Computed values

| Compound | Symmetry | System | experimental value | Functional | Remark | Formation energy [eV per atom] |
|---|---|---|---|---|---|---|
| ordered MgSe0.25Te0.75 | P-6m2 | - | - | AM05 | doubtful: it includes the strain energy of another functional's geometry | -0.88 |
| ordered Ni2Si0.5Ge0.5 | P-6m2 | - | - | r²SCAN | - | -0.34 |
| GaAlO3 | R-3 | - | - | r²SCAN | doubtful: it includes the strain energy of another functional's geometry | -2.72 |
| RuNiAl2 | P4/mmm | - | - | r²SCAN | - | -0.75 |
| ordered AlSb0.5As0.5 | P-4m2 | - | - | SevenNet-0 (machine-learned potential) | - | -0.32 |
| Sr2SbCl | P3m1 | - | - | PET-OMat-S (machine-learned potential) | - | -1.60 |
| Al4NAsSb2 | R3m | - | - | r²SCAN | doubtful: it includes the strain energy of another functional's geometry | -0.21 |
| W3Pd2Si4 | C2/m | - | - | TPSS | doubtful: it includes the strain energy of another functional's geometry | -0.05 |
| MgPtMnO4 | Imma | moments aligned ferromagnetically | - | r²SCAN | doubtful: it includes the strain energy of another functional's geometry | -1.69 |
| Sc4Ni7Ga6 | Im-3m | - | - | GGA-PBE | - | -0.59 |
| MnNi6Pt | P4/mmm | - | - | MACE-MPA-0 (machine-learned potential) | - | -0.08 |
| Li4Rh2HgSi | R3m | - | - | GGA-PBEsol | doubtful: it includes the strain energy of another functional's geometry | -0.41 |
| ordered Cd0.5Zn0.5O | P-4m2 | - | - | GGA-PBE | - | -1.26 |
| WVSe2Te2 | P3m1 | - | - | rev-vdW-DF2 | - | -0.39 |
| HfZrTiO6 | P3m1 | - | - | SevenNet-0 (machine-learned potential) | - | -3.22 |
| K2NiAs2O7 | P21212 | - | - | PBE+U | - | -1.85 |
| PtCu5Sn6 | C2/m | - | - | GGA-PBE | doubtful: it includes the strain energy of another functional's geometry | -0.04 |
| Ag2GeWSe6 | R3 | - | - | GGA-PBEsol | - | -0.13 |
| ordered ScAl1.5In1.5O6 | R3 | - | - | LAK | doubtful: it includes the strain energy of another functional's geometry | -2.88 |
| Co5O8 | F-43m | - | - | r²SCAN | doubtful: it includes the strain energy of another functional's geometry | -1.24 |
| IrCu | Pm-3m | - | - | r²SCAN | - | 0.30 |
| ordered Cd0.25Zn0.75Se | P3m1 | - | - | MACE-MPA-0 (machine-learned potential) | - | -0.69 |
| MgSnP2 | P3m1 | - | - | SevenNet-l3i5 (machine-learned potential) | - | -0.28 |
| RuIrNiSi6 | Imm2 | - | - | GGA-PBEsol | - | -0.47 |
| Pb2CGe | Cm | - | - | GGA-PBE | - | 0.94 |
| Mg6GaSb | P-6m2 | - | - | LDA+SOC | doubtful: it includes the strain energy of another functional's geometry | -0.11 |
| GaB2N2P | P3m1 | - | - | PET-OMAD-S (machine-learned potential) | - | -0.47 |
| Ge2BiAsTe5 | P3m1 | P3m1 order with 30% unlike pairs | - | MACE-MPA-0 (machine-learned potential) | doubtful: it includes the strain energy of another functional's geometry | -0.12 |
| YTaO4 | P2_1/c | - | YTaO4 (M' monoclinic, P2/c): formation enthalpy = -2067 kJ/mol (powder, 298 K, oxide melt solution calorimetry with literature oxide enthalpies) | MS2 | doubtful: it includes the strain energy of another functional's geometry | -3.35 |
| Li2AgHF2 | P-3m1 | - | - | SevenNet-l3i5 (machine-learned potential) | - | -1.47 |
| AgCrS2 | C2/m | - | - | GGA-PBEsol | - | -0.49 |
| 18H-SiC | - | - | SiC (phase not stated): formation enthalpy = -62.76 kJ/mol (298 K) | GGA-PBE | doubtful: it includes the strain energy of another functional's geometry | -0.27 |